DFT-PBE run on TaNb in Cmmm finished: density of states within about 0.2 eV of the Fermi level = 1.434 states/eV per atom, mean Fermi velocity = 5.245 10⁵ m/s
DFT-PBE run on CoPtPd₂Si₄ in #6 finished: density = 8.428 g/cm³, mean distance to the nearest neighbour = 2.375 Å, lattice constant a = 5.511 Å, lattice constant b = 3.448 Å, lattice constant c = 6.007 Å, β of the conventional cell = 90.52 °
DFT-HSE06 run on barium titanate (BaTiO₃) in #38, at 10 GPa finished: calculated band gap = 3.28 eV [experimental value: BaTiO3 (tetragonal perovskite) at ambient pressure: band gap 3.2 eV (approximate value)]
DFT-r2SCAN run on triiron silicide (Fe₃Si) in #225, at 20 GPa finished: density of states within about 0.2 eV of the Fermi level = 0.660 states/eV per atom, mean Fermi velocity = 3.971 10⁵ m/s, spin polarisation near the Fermi level = -18.94 %, largest spin moment on one atom = 2.607 μB [experimental value: Fe3Si (Fm-3m) at ambient pressure: ordered moment 2.4 μB (for Fe)]
DFT-PBE run on PbCdTe₂ in #12 finished: energy of formation = -0.33 eV per atom
DFT-PBEsol run on Ti3Ni3Al2 in Pm, -1% biaxial strain in the (001) plane finished: calculated band gap = 0.00 eV
PET-MAD-S 1.6 (machine-learned potential) run on Al₅C₃N in #194, ε_[0001] = -1%, uniaxial finished: volume = 11.1 Å³ per atom [experimental value: unstrained Al5C3N (P63mc): volume 11.22 Å³/atom (diffraction)]
DFT-PBEsol run on ZrMoN₂ in #156 finished: volume = 10.9 Å³ per atom
DFT-PBE run on VWC in Pmn21 finished: density of states within about 0.2 eV of the Fermi level = 0.537 states/eV per atom
WC run on cubic CaTiO3 in Pm-3m, started as Pm-3m (remark: doubtful: it includes the strain energy of another functional's geometry) finished: energy relative to the Cmcm structure = 54.29 meV/atom
DFT-PBE run on Mn₆SnBi in #187, -2% biaxial strain parallel to (112̄0) finished: density of states within about 0.2 eV of the Fermi level = 0.805 states/eV per atom, spin polarisation near the Fermi level = 7.53 %, largest spin moment on one atom = 1.746 μB, energy relative to the unstrained cell = 9.178 meV/atom, mean in-plane stress, positive in tension = -5.464 GPa
DFT-PBE run on Fe5CoB6 in Amm2, +2.4% biaxial strain in the (100) plane finished: lattice constant a = 8.709 Å, lattice constant b = 2.955 Å, lattice constant c = 7.612 Å, density = 6.831 g/cm³, mean distance to the nearest neighbour = 1.967 Å, shortest distance from Fe to its first shell of neighbours = 2.130 Å
DFT-PBEsol run on CGe₄Si₇ in #8 finished: density of states within about 0.4 eV of the Fermi level = 0.111 states/eV per atom, shear modulus (Hill average) = 56.72 GPa, Young's modulus (Hill average) = 141.1 GPa, Poisson's ratio (Hill average) = 0.243, Vickers hardness (empirical estimate) = 8.565 GPa, longitudinal speed of sound in a polycrystal = 6.766 km/s
PET-OMAD-S (machine-learned potential) run on InGaS₃ in #12, +1% biaxial strain parallel to (001) finished: volume = 21.8 Å³ per atom
DFT-PBEsol run on Nb₂AlC MAX phase in #194, -1% biaxial strain parallel to (112̄0) finished: calculated band gap = 0.00 eV [experimental value: unstrained Nb2AlC (P63/mmc): band gap 0 eV (a metal, no gap)]
DFT-PBE run on PbSiGe2 in P-4m2, on the lattice of SnSiGe2 finished: elastic constant C44 = 36.97 GPa